PBEsol run on ThGa2 (I41/amd), -0.8% biaxial strain in the (001) plane finished: calculated bandgap = 0.0 eV; vs measured: unstrained ThGa2 (Cc type, tetragonal, I41/amd): band gap 0 eV (a metal, no gap)
GW (G0W0@PBE) run on HfTiO4 (I-4m2), +1.6% biaxial strain in the (001) plane finished: calculated bandgap = 3.9 eV; vs measured: HfTiO4 (orthorhombic, Pbcn): optical gap 3.42 eV (nanostructure, nanocrystalline sputtered film, allowed indirect transition, optical transmission)
HSE06@PBE run on HgBr (I4/mmm), [110], [001] shear strain component = +3.38% finished: calculated bandgap = 2.7 eV
LDA (VWN) run on Zn₂NCl (P3m1), +2% (0001) biaxial strain finished: calculated bandgap = 0.0 eV; vs measured: unstrained Zn2NCl (Pna21): band gap 3.21 eV
r2SCAN run on Mg₂CrMoO₈ (Amm2), -2.25% [100] uniaxial strain finished: calculated bandgap = 3.0 eV
PBE run on β-Si3N4 (P63/m), at 3 GPa finished: calculated bandgap = 4.3 eV; vs measured: Si3N4 (amorphous) at ambient pressure: band gap 5.0 eV (approximate value)
r2SCAN run on ordered Hf₀.₅Zr₀.₅SiO₄ (Pm), using the HfZrTi₂O₈ cell parameters finished: calculated bandgap = 4.3 eV
PBE run on ordered Ge₀.₈₁₂₅Si₀.₁₈₇₅ (Cm) (remark: doubtful: the gap is so narrow that the bands may be crossed or inverted) finished: calculated bandgap = 0.1 eV
HSE06@PBE run on W2TeO9 (Cmmm) finished: calculated bandgap = 2.3 eV
PBE run on ordered Ge₀.₁₂₅Si₀.₈₇₅ (Cm), using the SnSi₇ cell parameters finished: calculated bandgap = 0.5 eV
r2SCAN run on Cu3GaN (Pm-3m), at 2.5 GPa finished: calculated bandgap = 0.0 eV
GW (G0W0@PBEsol) run on ZrGeO₄ (P4̄m2) finished: calculated bandgap = 2.3 eV